Simulation summary

With DFT (PBEsol), we obtain for GaAl₆BN₈ [F-43m] (at 1.5 GPa) a frequency of the lowest Γ-point optical mode (negative values denote imaginary frequencies) of 181.4 cm^-1, an isotropic average of the lattice thermal conductivity tensor at 300 K of 47.48 W/(m K) and an average κ_L at 300 K (isotopically pure) of 48.82 W/(m K).
With PET-MAD-S 1.6 (machine-learned potential), we obtain for MgBe3H4F4 [C2] an enthalpy of formation of -1.8 eV/atom.
Calculations on ordered K₂PtSe₁.₅S₀.₅ [C2] with DFT (PBEsol) yield an enthalpy of formation of -0.9 eV/atom.
With HSE06 hybrid DFT, we obtain for MgTaGe [P4/nmm] (remark: doubtful: it includes the strain energy of another functional's geometry) an enthalpy of formation of -0.3 eV/atom.
With PET-MAD-S 1.6 (machine-learned potential), we obtain for MgScAuPt [P4mm] an arithmetic mean of the Voigt and Reuss shear moduli of 35.46 GPa, a Young's modulus (Voigt–Reuss–Hill average) of 94.18 GPa, an elastic constant C11 of 121.7 GPa, an elastic constant C12 of 81.34 GPa, an elastic constant C13 of 76.73 GPa and an elastic constant C33 of 110.9 GPa.
Calculations on As2Se3 [R-3m] with DFT-LDA yield a volume of 22 Å^3/atom. In the lab, As2Se3 (P21/c) shows a volume of 25.62 Å³/atom (diffraction).
Calculations on In₅AlP₄As₂ [P3m1] (+2.4% biaxial strain in the (0001) plane, other dimensions held) with evGW0@r2SCAN yield a computed lowest direct bandgap of 1.030 eV.
Calculations on InAl4N5 [Imm2] (-2% biaxial strain in the (001) plane) with PET-MAD-S 1.6 (machine-learned potential) yield an isotropic average of the lattice thermal conductivity tensor at 300 K of 84.86 W/(m K) and an average κ_L at 300 K (isotopically pure) of 85.21 W/(m K).
Calculations on Zn₄GaSn [Pmmm] with r2SCAN meta-GGA yield an electronic DOS in a window of about ±0.2 eV centered on the Fermi energy of 0.310 states/eV per atom, a direction-averaged ω_p of 10.47 eV and a ρ_0λ averaged over transport directions of 6.837 10⁻¹⁶ Ω m².
Calculations on Be₂TeO [P-4m2] with rMS-RPBEl (remark: doubtful: the cell and its end members may not have kept one structure) yield an energy relative to the composition-weighted average of BeTe and BeO in their F-43m forms of 695.7 meV per atom.
Calculations on LiCdCl3 [Pm-3m] with DFT (PBEsol) (remark: without LO-TO splitting) yield a highest Γ-point phonon frequency of 272 cm^-1.
With SCAN, we obtain for Ga2Sb [P63/mmc] a computed energy gap of 0.0 eV.